Relaxed structures from a DFT study of Sr on As's site in As2Se3 (P21/c)

They can include metastable forms and reference structures, such as a clean host or a free molecule. Learned potentials proposed many of the starting structures, and made any amorphous part.

A periodic cell (As47Se72Sr, charge +3), relaxed in r2SCAN+rVV10:
120
Lattice="0.1042 9.9959 12.0943 -0.1042 9.9959 -12.0943 -12.9675 9.9959 -0.0064" pbc="T T T"
Se -2.496 11.995 -10.597
Se -6.446 15.887 -10.252
As -11.343 18.04 -9.274
As -3.981 12.985 -8.894
Se -0.343 10.835 -7.96
Se -4.425 10.873 -7.809
Se -12.751 16.996 -7.561
Se -8.437 16.997 -7.523
Se -2.433 13.898 -7.26
Se -6.593 13.778 -7.179
As -6.019 11.693 -6.161
As -1.527 11.952 -6.216
As -10.213 21.55 -6.101
As -2.751 8.117 -6.014
As -11.345 18.198 -5.979
As -7.035 18.222 -5.93
Se -12.723 23.375 -5.242
Se -2.05 6.142 -4.882
Se -10.766 16.193 -4.85
Se -6.417 16.187 -4.848
Se -2.053 16.188 -4.826
Se -8.938 13.014 -4.555
Se -8.896 22.914 -4.565
Se -4.629 12.876 -4.471
Se -4.447 8.937 -4.4
Se -12.85 19.105 -4.203
Se -8.569 19.115 -4.235
Se -4.248 19.082 -4.202
As -4.924 6.865 -3.223
As -0.508 6.986 -3.219
Sr -2.418 10.821 -3.182
As -9.17 17.019 -3.206
As -4.852 16.985 -3.184
As -0.475 17.025 -3.192
As -10.372 12.009 -2.844
As -6.212 11.992 -2.797
As -5.961 21.952 -2.826
As -10.282 22.047 -2.746
Se -2.267 4.093 -1.856
Se -10.952 14.139 -1.861
Se -2.001 13.66 -1.784
Se -6.676 14.149 -1.838
Se -10.672 24.236 -1.793
Se -6.225 7.96 -1.48
Se -1.99 7.992 -1.533
Se -6.261 18.004 -1.471
Se -1.91 18.009 -1.479
Se -10.567 18.057 -1.495
Se -0.122 1.223 -1.166
Se -0.446 11.999 -1.158
Se -4.398 21.179 -1.153
Se -4.685 11.152 -1.066
Se -8.831 11.256 -1.116
Se -8.705 21.214 -1.131
As -12.502 13.313 -0.183
As -3.772 3.257 -0.127
As -3.814 13.206 -0.103
As -8.201 13.342 -0.111
As -8.014 23.258 -0.079
As -4.818 6.737 0.135
As -0.49 6.865 0.11
As -9.208 16.796 0.11
As -4.874 16.756 0.115
As -0.501 16.807 0.106
As -12.075 23.627 0.088
As -9.088 26.827 0.101
Se -12.881 18.937 1.124
Se -4.186 8.79 1.193
Se -8.432 8.858 1.196
Se -8.531 18.822 1.181
Se -4.216 18.788 1.183
Se -12.812 28.836 1.184
Se -2.462 12.046 1.502
Se -11.121 12.074 1.49
Se -6.777 12.137 1.504
Se -10.923 22.041 1.489
Se -6.659 21.975 1.515
Se -1.971 5.948 1.811
Se -6.395 15.894 1.829
Se -2.003 15.884 1.79
Se -10.797 15.981 1.796
Se -10.572 25.935 1.836
As -2.627 17.975 2.803
As -11.301 18.11 2.808
As -6.893 8.006 2.864
As -2.597 8.031 2.862
As -6.992 17.994 2.85
As -12.707 12.934 3.07
As -12.407 23.014 3.221
As -8.062 23.017 3.229
As -8.118 13.079 3.282
As -3.856 13.06 3.253
Se -8.693 10.901 4.18
Se -4.396 10.909 4.194
Se -0.034 10.896 4.189
Se -8.681 20.908 4.227
Se -4.024 16.904 4.504
Se -8.447 16.96 4.529
Se -3.994 6.984 4.573
Se -12.666 17.05 4.551
Se -6.537 13.793 4.939
Se -2.201 13.796 4.857
Se -10.858 23.81 4.885
Se -11.122 13.638 5.026
As -1.566 11.739 5.904
As -10.21 21.757 5.934
As -5.865 11.718 5.955
As -7.027 18.171 6.112
As -11.275 18.302 6.148
As -2.618 8.218 6.191
Se -6.427 16.126 7.224
Se -10.602 16.264 7.214
Se -4.463 12.966 7.529
Se -0.185 12.976 7.512
Se -12.79 19.135 7.872
Se -8.453 19.133 7.854
As -9.04 17.047 8.899
As -1.594 11.962 9.236
Se -6.425 14.085 10.259
Se -10.424 18.064 10.635

A periodic cell (As47Se72Sr, atomic moments summing to 0.6 μB), relaxed in r2SCAN+rVV10:
120
Lattice="0.1042 9.9959 12.0943 -0.1042 9.9959 -12.0943 -12.9675 9.9959 -0.0064" pbc="T T T"
Se -2.459 11.995 -10.656
Se -6.452 15.896 -10.247
As -11.356 18.039 -9.285
As -3.865 12.998 -8.924
Se -13.013 20.888 -8.058
Se -4.457 10.866 -7.937
Se -12.746 17.004 -7.546
Se -8.439 17.002 -7.53
Se -2.275 13.778 -7.295
Se -6.577 13.78 -7.221
As -1.489 11.765 -6.26
As -5.94 11.707 -6.212
As -10.396 21.787 -6.201
As -2.709 8.153 -5.995
As -11.354 18.234 -5.96
As -7.04 18.229 -5.928
Se -2.059 6.136 -4.887
Se -2.058 16.104 -4.867
Se -10.727 16.202 -4.875
Se -6.402 16.18 -4.869
Se -0.162 12.829 -4.67
Se -4.539 12.926 -4.557
Se -8.861 12.983 -4.59
Se -8.984 22.949 -4.566
Se -4.323 9.015 -4.33
Se -12.846 19.042 -4.166
Se -8.561 19.094 -4.221
Se -4.214 19.052 -4.204
As -4.848 6.915 -3.21
As -0.492 6.908 -3.213
Sr -2.216 11.098 -3.185
As -4.815 16.942 -3.203
As -0.495 16.91 -3.204
As -9.138 16.983 -3.211
As -10.278 11.972 -2.878
As -6.003 21.957 -2.853
As -6.064 11.989 -2.847
As -10.385 21.972 -2.814
Se -2.25 4.075 -1.87
Se -10.874 14.095 -1.909
Se -6.594 14.12 -1.867
Se -10.864 24.113 -1.821
Se -2.038 13.834 -1.719
Se -6.223 7.955 -1.487
Se -1.929 7.968 -1.52
Se -1.898 17.945 -1.49
Se -10.545 18.001 -1.49
Se -6.217 17.965 -1.481
Se -0.072 1.192 -1.212
Se -8.704 11.195 -1.205
Se -8.752 21.193 -1.181
Se -4.422 21.17 -1.194
Se -4.559 11.189 -1.116
Se -0.205 11.386 -0.978
As -12.382 13.243 -0.186
As -3.763 3.222 -0.146
As -8.087 13.246 -0.125
As -3.68 13.261 -0.126
As -8.092 23.236 -0.136
As -12.303 23.32 -0.005
As -4.828 6.735 0.133
As -0.487 6.81 0.127
As -4.826 16.727 0.116
As -0.502 16.713 0.099
As -9.159 16.76 0.107
As -9.142 26.745 0.112
Se -12.824 18.872 1.144
Se -12.842 28.774 1.147
Se -8.49 8.805 1.163
Se -4.175 8.791 1.174
Se -8.49 18.799 1.167
Se -4.175 18.778 1.165
Se -10.949 12.027 1.372
Se -6.699 12.011 1.472
Se -2.392 12.005 1.528
Se -10.87 22.022 1.541
Se -6.69 22.005 1.462
Se -1.987 5.925 1.828
Se -10.709 15.929 1.803
Se -6.345 15.873 1.833
Se -2.011 15.868 1.823
Se -10.643 25.905 1.845
As -6.928 8.026 2.841
As -11.265 18.047 2.825
As -6.936 17.988 2.834
As -2.588 17.989 2.807
As -2.6 8.029 2.852
As -12.352 13.035 3.109
As -8.128 13.008 3.202
As -3.834 12.989 3.222
As -12.346 22.998 3.212
As -8.069 23.015 3.206
Se -8.702 10.897 4.207
Se -4.402 10.869 4.215
Se 0.014 10.884 4.205
Se -8.643 20.888 4.199
Se -3.994 16.935 4.522
Se -12.659 17.01 4.543
Se -8.367 16.969 4.542
Se -3.999 6.982 4.56
Se -10.779 13.834 4.759
Se -6.556 13.783 4.88
Se -2.212 13.758 4.857
Se -10.816 23.792 4.905
As -5.915 11.732 5.927
As -1.539 11.718 5.897
As -10.155 21.733 5.921
As -6.979 18.192 6.141
As -2.594 8.169 6.186
As -11.272 18.214 6.168
Se -6.308 16.146 7.208
Se -10.621 16.152 7.207
Se -4.49 12.954 7.511
Se -0.153 12.952 7.502
Se -12.792 19.042 7.888
Se -8.461 19.06 7.875
As -9.055 16.939 8.877
As -1.561 11.951 9.227
Se -6.464 14.084 10.235
Se -10.442 17.973 10.607

A periodic cell (As23Se36Sr, charge +1), relaxed in r2SCAN+rVV10 with forces of up to 0.12 eV/Å left:
60
Lattice="0 9.9959 0 0.1042 0 12.0943 12.9675 0 0.0064" pbc="T T T"
As 3.746 6.819 0.071
As 8.054 6.787 0.11
As 12.395 6.795 0.136
Se 4.403 8.858 1.135
Se 8.745 8.814 1.172
Se 12.968 8.815 1.218
Se 10.567 1.981 1.549
Se 6.281 2.139 1.474
Se 2.124 1.654 1.6
Se 10.894 5.881 1.819
Se 2.229 5.957 1.776
Se 6.522 5.955 1.814
As 10.29 7.992 2.838
As 1.647 8.053 2.819
As 5.945 8.072 2.82
As 0.542 2.837 3.081
As 9.161 3.007 3.269
As 4.915 3.124 3.261
Se 12.925 0.768 4.168
Se 8.551 0.876 4.227
Se 4.279 0.998 4.197
Se 8.887 6.925 4.534
Se 0.27 6.997 4.534
Se 4.538 7.031 4.53
Se 2.049 3.815 4.691
Se 10.821 3.733 4.865
Se 6.509 3.849 4.933
As 11.501 1.692 5.925
As 2.629 1.825 5.888
As 7.108 1.764 5.956
As 10.34 8.088 6.106
As 1.672 8.231 6.105
As 5.92 8.271 6.13
Se 10.96 6.071 7.242
Se 2.28 6.188 7.171
Se 6.581 6.238 7.225
Se 12.919 2.739 7.482
Se 4.073 3.001 7.486
Se 8.589 2.96 7.584
Se 8.765 9.049 7.761
Se 4.405 9.134 7.838
Se 0.166 8.992 7.916
As 12.534 6.857 8.885
As 3.834 7.021 8.853
As 8.152 6.987 8.893
Sr 10.978 0.964 9.098
As 2.699 2.064 9.28
As 7.031 2.097 9.274
Se 2.115 4.295 10.063
Se 6.519 4.236 10.248
Se 11.285 3.836 10.383
Se 11.093 7.957 10.569
Se 2.437 8.054 10.579
Se 6.793 8.063 10.599
Se 4.39 1.329 10.877
Se 8.569 1.309 11.002
As 0.405 3.842 11.713
Se 0.753 1.484 11.839
As 9.501 3.323 12.028
As 4.991 3.36 11.97

A periodic cell (As47Se72Sr, charge +1), relaxed in r2SCAN+rVV10:
120
Lattice="0.1042 9.9959 12.0943 -0.1042 9.9959 -12.0943 -12.9675 9.9959 -0.0064" pbc="T T T"
Se -2.485 11.979 -10.621
Se -6.455 15.896 -10.248
As -11.33 18.04 -9.27
As -3.85 12.988 -8.863
Se -13.03 20.84 -8.006
Se -4.496 10.857 -7.91
Se -4.133 16.932 -7.496
Se -12.732 16.996 -7.546
Se -8.44 16.992 -7.52
Se -2.251 13.714 -7.212
Se -6.561 13.781 -7.173
As -5.925 11.701 -6.157
As -1.511 11.672 -6.187
As -10.422 21.749 -6.179
As -2.655 8.149 -5.984
As -11.303 18.182 -5.966
As -7.054 18.228 -5.913
Se -2.067 6.115 -4.869
Se -10.729 16.135 -4.881
Se -2.053 16.112 -4.833
Se -6.425 16.18 -4.84
Se -0.179 12.763 -4.598
Se -8.936 12.976 -4.607
Se -4.458 12.879 -4.522
Se -9.018 22.936 -4.544
Se -4.234 9.056 -4.3
Se -4.207 19.048 -4.189
Se -8.585 19.065 -4.194
Se -12.792 18.975 -4.14
As -0.461 6.841 -3.214
As -4.826 6.966 -3.197
As -9.141 16.94 -3.206
As -4.831 16.95 -3.185
As -0.487 16.967 -3.199
Sr -2.014 10.936 -2.978
As -10.312 11.952 -2.858
As -6.008 12.015 -2.811
As -10.413 22.006 -2.772
As -6.037 21.995 -2.822
Se -10.992 24.239 -1.991
Se -10.914 14.07 -1.887
Se -2.281 4.066 -1.824
Se -6.593 14.132 -1.844
Se -1.792 13.799 -1.664
Se -1.889 7.893 -1.487
Se -6.194 8.013 -1.471
Se -10.558 17.93 -1.469
Se -6.228 17.961 -1.458
Se -1.904 18.015 -1.495
Se -0.082 1.17 -1.189
Se -8.693 11.199 -1.21
Se -8.743 21.242 -1.173
Se -4.464 21.185 -1.165
Se -4.463 11.262 -1.083
As -12.675 23.825 -0.307
Se -12.431 21.451 -0.183
As -3.792 3.227 -0.095
As -12.399 13.214 -0.143
As -8.106 13.251 -0.115
As -8.096 23.266 -0.096
As -3.594 13.3 -0.038
As -4.83 6.729 0.13
As -9.142 16.702 0.113
As -4.817 16.73 0.125
As -0.473 16.851 0.1
As -9.142 26.77 0.1
As -0.516 6.626 0.153
Se -8.504 8.821 1.183
Se -4.16 8.76 1.207
Se -12.889 18.669 1.203
Se -8.494 18.755 1.161
Se -4.175 18.785 1.177
Se -12.818 28.868 1.204
Se -10.955 12.007 1.412
Se -6.715 12.026 1.49
Se -6.691 22.023 1.484
Se -2.442 11.963 1.599
Se -10.927 21.551 1.666
Se -10.65 15.84 1.832
Se -1.941 15.907 1.821
Se -10.652 25.92 1.816
Se -2.047 5.814 1.856
Se -6.311 15.871 1.857
As -6.934 8.021 2.844
As -11.251 17.947 2.843
As -6.922 17.987 2.835
As -2.586 18.004 2.82
As -2.604 7.934 2.881
As -12.382 12.993 3.155
As -8.142 13.002 3.233
As -12.483 22.76 3.173
As -8.037 23.042 3.241
As -3.886 12.989 3.284
Se -8.713 10.888 4.231
Se -8.697 20.914 4.175
Se -0.158 10.743 4.308
Se -4.444 10.863 4.257
Se -3.974 16.95 4.543
Se -12.637 16.943 4.574
Se -8.341 16.987 4.562
Se -10.813 13.806 4.803
Se -10.953 23.713 4.783
Se -2.203 13.747 4.863
Se -6.563 13.783 4.907
As -10.224 21.723 5.914
As -5.941 11.736 5.982
As -1.658 11.704 5.984
As -11.264 18.241 6.144
As -6.958 18.24 6.14
As -2.609 8.154 6.189
Se -10.613 16.2 7.209
Se -6.286 16.2 7.223
Se -0.202 12.924 7.529
Se -4.518 12.987 7.545
Se -12.782 19.074 7.863
Se -8.445 19.107 7.862
As -9.043 16.998 8.872
As -1.592 11.941 9.28
Se -6.497 14.127 10.264
Se -10.428 18.027 10.605

A periodic cell (As47Se72Sr, charge +3), relaxed in r2SCAN+rVV10:
120
Lattice="0.1042 9.9959 12.0943 -0.1042 9.9959 -12.0943 -12.9675 9.9959 -0.0064" pbc="T T T"
Se -12.882 18.899 -10.893
Se -2.476 11.991 -10.622
Se -6.448 15.891 -10.273
As -11.312 18.031 -9.275
As -3.931 12.988 -8.899
Se -0.304 10.83 -7.979
Se -4.398 10.877 -7.822
Se -12.736 16.991 -7.568
Se -8.437 16.979 -7.527
Se -2.367 13.873 -7.266
Se -6.524 13.797 -7.192
As -1.469 11.926 -6.207
As -5.923 11.732 -6.135
As -10.201 21.524 -6.131
As -2.679 8.17 -6.008
As -11.293 18.149 -5.997
As -7.052 18.223 -5.928
Se -12.676 23.407 -5.261
Se -2.054 6.166 -4.875
Se -10.765 16.137 -4.859
Se -6.431 16.197 -4.826
Se -2.11 16.205 -4.8
Se -8.916 13.025 -4.592
Se -8.93 22.886 -4.574
Se -4.49 12.91 -4.467
Se -4.296 9.064 -4.343
Se -12.774 19.06 -4.181
Se -8.595 19.084 -4.216
Se -4.256 19.112 -4.21
As -0.467 6.94 -3.219
As -4.855 6.981 -3.205
As -9.163 16.969 -3.206
As -4.854 17.019 -3.176
As -0.505 17.051 -3.199
Sr -2.119 10.821 -2.967
As -10.321 12.001 -2.864
As -5.948 21.996 -2.853
As -6.066 12.036 -2.794
As -10.347 22.027 -2.756
Se -10.844 24.282 -2.001
Se -2.24 4.101 -1.855
Se -1.62 13.726 -1.877
Se -10.915 14.125 -1.877
Se -6.622 14.171 -1.841
Se -1.918 7.941 -1.484
Se -6.199 8.05 -1.474
Se -10.574 17.969 -1.472
Se -6.274 18.023 -1.46
Se -1.909 18.081 -1.485
Se -0.066 1.215 -1.199
Se -8.747 11.25 -1.162
Se -8.683 21.234 -1.192
Se -4.388 21.208 -1.184
Se -4.495 11.275 -1.073
As -12.594 23.846 -0.395
As -12.454 13.291 -0.187
As -3.476 13.317 -0.217
Se -12.339 21.478 -0.214
As -3.755 3.27 -0.132
As -8.149 13.331 -0.127
As -8.033 23.261 -0.105
As -0.503 6.693 0.149
As -4.825 6.758 0.114
As -9.174 16.727 0.117
As -4.861 16.785 0.114
As -0.485 16.896 0.094
As -9.128 26.806 0.091
Se -8.473 8.839 1.193
Se -4.167 8.781 1.212
Se -12.903 18.725 1.229
Se -8.553 18.775 1.176
Se -4.22 18.825 1.184
Se -11.057 12.055 1.474
Se -6.73 12.13 1.485
Se -2.356 12.058 1.497
Se -6.639 21.993 1.469
Se -10.848 21.607 1.637
Se -2.052 5.843 1.822
Se -10.712 15.853 1.832
Se -6.348 15.906 1.848
Se -1.959 15.939 1.791
Se -10.638 25.926 1.794
As -6.912 8.003 2.846
As -6.964 18.015 2.84
As -2.613 18.027 2.796
As -2.603 7.952 2.878
As -11.262 17.962 2.854
As -12.656 12.927 3.051
As -12.399 22.815 3.148
As -3.798 13.085 3.205
As -7.999 23.029 3.221
As -8.068 13.076 3.263
Se -8.65 10.9 4.16
Se -4.363 10.939 4.15
Se -8.634 20.918 4.198
Se -0.088 10.797 4.274
Se -3.991 16.976 4.523
Se -4.036 6.956 4.594
Se -12.64 16.954 4.602
Se -8.378 16.997 4.563
Se -2.127 13.801 4.809
Se -10.856 23.756 4.753
Se -6.487 13.819 4.916
Se -11.079 13.626 4.998
As -5.817 11.75 5.933
As -1.612 11.745 5.93
As -10.181 21.761 5.908
As -11.278 18.308 6.137
As -6.983 18.255 6.126
As -2.644 8.221 6.176
Se -6.336 16.222 7.235
Se -10.583 16.295 7.218
Se -4.437 13.014 7.516
Se -0.172 12.972 7.495
Se -12.8 19.146 7.848
Se -8.439 19.174 7.858
As -9.02 17.079 8.893
As -1.566 11.973 9.237
Se -6.451 14.118 10.239
Se -10.425 18.078 10.619

A periodic cell (As23Se36Sr, charge +3), relaxed in r2SCAN+rVV10:
60
Lattice="0 9.9959 0 0.1042 0 12.0943 12.9675 0 0.0064" pbc="T T T"
As 8.047 6.72 0.11
As 3.84 6.786 0.057
Se 4.46 8.835 1.138
Se 8.614 8.816 1.122
Se 12.911 9.322 1.097
Se 10.568 1.999 1.49
Se 6.231 2.17 1.535
Se 2.145 6.03 1.7
Se 2.067 2.047 1.775
Se 6.522 5.886 1.833
Se 11.131 6.19 1.78
As 5.994 8.019 2.816
As 10.215 8.195 2.793
As 1.967 8.067 2.85
As 0.38 2.891 3.189
As 9.097 3.011 3.18
As 4.91 3.119 3.321
Se 12.745 0.821 4.262
Se 8.663 0.909 4.297
Se 4.402 0.953 4.282
Se 4.464 7.035 4.49
Se 8.93 6.99 4.47
Se 0.407 7.107 4.455
Se 10.657 3.917 4.793
Se 6.575 3.844 4.914
Se 1.832 3.614 5.153
As 11.463 1.96 5.914
As 7.14 1.784 5.992
As 2.92 1.552 6.063
As 5.955 8.232 6.088
As 10.316 8.176 6.083
As 1.716 8.319 6.142
Se 0.293 3.331 6.948
Se 10.968 6.15 7.157
Se 6.578 6.175 7.161
Se 2.311 6.26 7.177
Se 4.169 2.96 7.61
Se 8.546 2.986 7.657
Se 8.683 9.03 7.732
Se 0.143 9.086 7.859
Se 4.532 9.11 7.853
As 8.141 6.923 8.843
As 12.488 6.944 8.829
As 3.943 6.973 8.822
Sr 10.806 0.944 9.169
As 2.816 1.87 9.334
As 6.979 2.082 9.316
Se 11.347 3.742 10.304
Se 6.404 4.22 10.276
Se 2.003 3.9 10.353
Se 10.929 7.943 10.455
Se 2.583 8.006 10.546
Se 6.778 7.964 10.575
Se 4.407 1.216 11.012
Se 8.463 1.314 11.073
Se 0.472 0.578 11.155
As 9.57 3.362 11.854
As 0.53 2.898 12.033
As 4.908 3.338 11.997
As 12.542 7.132 12.096

A periodic cell (As23Se36Sr, charge +3), relaxed in HSE06 with forces of up to 0.23 eV/Å left:
60
Lattice="0 9.9959 0 0.1042 0 12.0943 12.9675 0 0.0064" pbc="T T T"
As 0.828 3.679 0.052
As 8.092 6.731 0.147
As 3.807 6.889 0.097
As 12.496 6.903 0.111
Se 0.088 8.961 1.136
Se 8.734 8.755 1.211
Se 4.478 8.875 1.216
Se 10.529 2.051 1.539
Se 1.973 2.147 1.555
Se 6.279 2.132 1.559
Se 6.536 5.902 1.815
Se 11.013 5.952 1.76
Se 2.256 6.05 1.781
As 10.345 7.995 2.814
As 1.66 8.143 2.78
As 5.986 7.985 2.865
As 0.347 2.952 3.139
As 9.059 3.022 3.251
As 4.959 3.102 3.326
Se 12.745 0.834 4.072
Se 4.34 0.94 4.209
Se 8.681 0.896 4.292
Se 8.99 6.876 4.494
Se 4.525 6.966 4.524
Se 0.319 7.06 4.509
Se 10.682 3.874 4.815
Se 6.534 3.755 5.002
Se 1.836 3.584 5.106
As 11.541 1.905 5.817
As 2.919 1.539 6.031
As 7.104 1.648 5.957
As 5.948 8.126 6.117
As 10.329 8.054 6.109
As 1.711 8.239 6.103
Se 0.324 3.281 6.863
Se 2.316 6.255 7.24
Se 6.5 6.116 7.271
Se 11.057 6.118 7.261
Se 8.479 2.796 7.645
Se 4.189 2.905 7.584
Se 8.635 8.878 7.691
Se 4.503 9.124 7.808
Se 0.227 9.092 7.883
Sr 10.659 0.759 8.935
As 8.111 6.853 8.893
As 12.598 6.992 8.886
As 3.882 7.079 8.894
As 6.942 1.939 9.338
As 2.797 2.077 9.397
Se 11.067 3.607 10.331
Se 6.497 4.096 10.271
Se 2.407 4.258 10.343
Se 6.828 7.946 10.622
Se 11.102 7.942 10.558
Se 2.523 8.119 10.608
Se 12.643 1.99 10.965
Se 8.443 1.131 11.076
Se 4.325 1.289 11.07
As 9.293 3.187 11.997
As 5.01 3.363 12.04

A periodic cell (As23Se36Sr, charge +1), relaxed in HSE06:
60
Lattice="0 9.9959 0 0.1042 0 12.0943 12.9675 0 0.0064" pbc="T T T"
As 0.89 3.697 0.071
As 3.818 6.887 0.106
As 12.498 6.866 0.121
As 8.113 6.716 0.163
Se 0.037 8.966 1.102
Se 8.781 8.759 1.182
Se 4.516 8.903 1.162
Se 6.244 2.085 1.533
Se 2.096 2.152 1.456
Se 10.446 2.006 1.612
Se 6.551 5.93 1.839
Se 11.022 5.949 1.801
Se 2.282 6.116 1.815
As 6.009 8.045 2.84
As 10.357 8.007 2.829
As 1.643 8.238 2.756
As 0.621 3.079 3.176
As 9.037 3.01 3.311
As 4.843 3.086 3.274
Se 0.078 0.931 4.048
Se 8.467 0.876 4.243
Se 4.234 0.986 4.247
Se 8.993 6.888 4.502
Se 0.349 7.133 4.496
Se 4.562 7.051 4.523
Se 10.73 3.732 4.849
Se 2.139 3.887 4.841
Se 6.409 3.786 4.965
As 11.526 1.709 5.801
As 2.639 1.827 5.917
As 6.991 1.698 5.95
As 10.38 8.014 6.123
As 5.985 8.191 6.138
As 1.714 8.278 6.144
Se 11.062 6.017 7.225
Se 6.555 6.146 7.232
Se 2.339 6.243 7.201
Se 12.835 2.685 7.453
Se 4.076 2.962 7.543
Se 8.482 2.827 7.58
Se 8.742 8.877 7.735
Se 4.511 9.097 7.838
Se 0.191 8.973 7.935
Sr 10.805 0.91 8.873
As 8.159 6.839 8.88
As 12.601 6.835 8.877
As 3.9 7.028 8.875
As 6.97 1.968 9.287
As 2.74 2.062 9.333
Se 6.547 4.104 10.265
Se 2.359 4.239 10.268
Se 11.014 3.657 10.484
Se 11.129 7.873 10.535
Se 6.865 7.911 10.612
Se 2.533 8.07 10.587
Se 8.468 1.123 11.007
Se 4.35 1.289 10.954
Se 12.554 2.03 11.17
As 5.02 3.321 12.003
As 9.219 3.142 12.089

A periodic cell (As23Se36Sr, net moment 1 μB), relaxed in HSE06:
60
Lattice="0 9.9959 0 0.1042 0 12.0943 12.9675 0 0.0064" pbc="T T T"
As 3.771 6.806 0.133
As 12.447 6.822 0.13
As 8.102 6.756 0.158
Se 0.076 8.895 1.135
Se 4.435 8.843 1.173
Se 8.746 8.807 1.183
Se 2.102 2.133 1.485
Se 6.215 2.083 1.495
Se 10.519 2.054 1.54
Se 6.56 5.949 1.844
Se 2.222 6.019 1.822
Se 10.948 5.971 1.821
As 1.644 8.133 2.805
As 5.973 8.051 2.842
As 10.33 8.056 2.826
As 9.096 3.021 3.237
As 0.667 3.092 3.165
As 4.818 3.059 3.249
Se 0.077 0.956 4.052
Se 8.499 0.914 4.219
Se 4.248 0.967 4.258
Se 4.57 7.034 4.548
Se 8.961 6.975 4.52
Se 0.293 7.086 4.536
Se 10.729 3.765 4.829
Se 2.201 3.881 4.835
Se 6.393 3.807 4.922
As 11.556 1.76 5.801
As 7.008 1.741 5.921
As 2.646 1.826 5.923
As 10.353 8.105 6.14
As 1.665 8.249 6.168
As 5.966 8.207 6.16
Se 10.979 6.086 7.234
Se 2.293 6.213 7.224
Se 6.614 6.177 7.237
Se 12.875 2.772 7.432
Se 8.443 2.91 7.568
Se 4.061 2.953 7.559
Se 8.74 8.974 7.77
Se 0.163 8.987 7.947
Se 4.475 9.055 7.869
Sr 10.81 1.107 8.902
As 8.185 6.913 8.904
As 12.527 6.861 8.902
As 3.866 6.972 8.888
As 2.681 2 9.304
As 6.961 2.015 9.286
Se 2.182 4.13 10.259
Se 6.455 4.129 10.268
Se 11.018 3.784 10.4
Se 6.829 7.944 10.62
Se 11.119 7.939 10.572
Se 2.501 7.999 10.608
Se 4.306 1.261 10.938
Se 8.472 1.213 11
Se 12.791 1.453 11.137
As 4.94 3.297 11.993
As 9.343 3.261 11.976
As 0.743 3.385 12.065

A periodic cell (As23Se36Sr, charge -1), relaxed in HSE06:
60
Lattice="0 9.9959 0 0.1042 0 12.0943 12.9675 0 0.0064" pbc="T T T"
As 3.758 6.771 0.167
As 8.104 6.773 0.171
As 12.381 6.761 0.151
Se 0.07 8.818 1.173
Se 4.39 8.826 1.19
Se 8.747 8.829 1.19
Se 10.568 2.024 1.481
Se 2.095 2.113 1.486
Se 6.223 2.08 1.462
Se 2.205 5.954 1.838
Se 6.561 5.974 1.862
Se 10.867 5.957 1.855
As 1.607 8.055 2.847
As 5.963 8.08 2.848
As 10.316 8.067 2.846
As 9.174 2.989 3.194
As 0.702 3.089 3.151
As 4.849 3.057 3.227
Se 0.108 0.969 4.091
Se 8.552 0.912 4.232
Se 4.321 0.979 4.277
Se 0.257 7.026 4.586
Se 8.932 7.042 4.564
Se 4.603 7.062 4.585
Se 10.746 3.761 4.824
Se 2.261 3.889 4.807
Se 6.472 3.837 4.855
As 11.598 1.78 5.843
As 7.062 1.798 5.916
As 2.736 1.873 5.948
As 1.632 8.212 6.197
As 10.357 8.171 6.166
As 5.977 8.254 6.198
Se 10.914 6.123 7.243
Se 6.689 6.23 7.244
Se 2.28 6.182 7.257
Se 12.927 2.883 7.406
Se 4.138 3.037 7.545
Se 8.483 2.977 7.565
Se 8.815 9.071 7.842
Se 4.454 9.044 7.901
Se 0.131 8.966 7.958
As 3.863 6.94 8.905
As 12.461 6.851 8.931
As 8.238 6.982 8.93
Sr 10.965 1.315 9.1
As 2.687 1.984 9.252
As 6.994 2.068 9.274
Se 2.145 4.078 10.246
Se 6.456 4.163 10.281
Se 10.939 4.056 10.4
Se 2.499 7.958 10.628
Se 6.833 7.972 10.639
Se 11.099 7.956 10.612
Se 0.356 1.016 10.869
Se 4.329 1.245 10.892
Se 8.505 1.289 10.997
As 0.609 3.067 11.893
As 4.915 3.274 11.969
As 9.373 3.359 11.978

A periodic cell (As23Se36Sr, net moment 1 μB), relaxed in HSE06:
60
Lattice="0 9.9959 0 0.1042 0 12.0943 12.9675 0 0.0064" pbc="T T T"
As 12.37 6.792 0.126
As 3.761 6.779 0.151
As 8.087 6.773 0.166
Se 4.397 8.829 1.182
Se 8.725 8.826 1.195
Se 12.96 8.869 1.163
Se 10.569 2.039 1.49
Se 2.033 2.086 1.494
Se 6.236 2.109 1.491
Se 2.175 6.004 1.817
Se 10.884 5.971 1.842
Se 6.549 5.97 1.86
As 1.622 8.118 2.802
As 5.956 8.072 2.851
As 10.294 8.066 2.85
As 9.206 2.993 3.244
As 0.613 3.061 3.167
As 4.86 3.075 3.251
Se 0.069 0.931 4.116
Se 8.569 0.905 4.244
Se 4.307 0.979 4.253
Se 0.277 7.07 4.541
Se 8.927 7.004 4.557
Se 4.575 7.06 4.577
Se 2.174 3.864 4.815
Se 10.781 3.738 4.886
Se 6.481 3.822 4.887
As 11.58 1.726 5.903
As 2.717 1.835 5.915
As 7.08 1.773 5.935
As 10.349 8.144 6.155
As 1.642 8.235 6.187
As 5.966 8.244 6.185
Se 10.915 6.104 7.246
Se 2.27 6.192 7.231
Se 6.663 6.218 7.241
Se 12.937 2.764 7.494
Se 4.145 3.026 7.501
Se 8.498 2.962 7.583
Se 8.783 9.042 7.815
Se 0.111 8.968 7.948
Se 4.45 9.049 7.891
As 12.461 6.849 8.921
As 3.859 6.945 8.884
As 8.215 6.964 8.925
Sr 10.856 1.211 9.129
As 2.787 2.007 9.249
As 6.985 2.068 9.285
Se 2.143 4.081 10.257
Se 6.447 4.175 10.274
Se 10.954 3.994 10.379
Se 11.065 7.949 10.588
Se 2.502 7.96 10.611
Se 6.82 7.976 10.63
Se 0.479 0.992 10.806
Se 4.372 1.267 10.916
Se 8.461 1.296 11.038
As 0.625 3.098 11.892
As 4.944 3.307 11.993
As 9.375 3.37 11.983
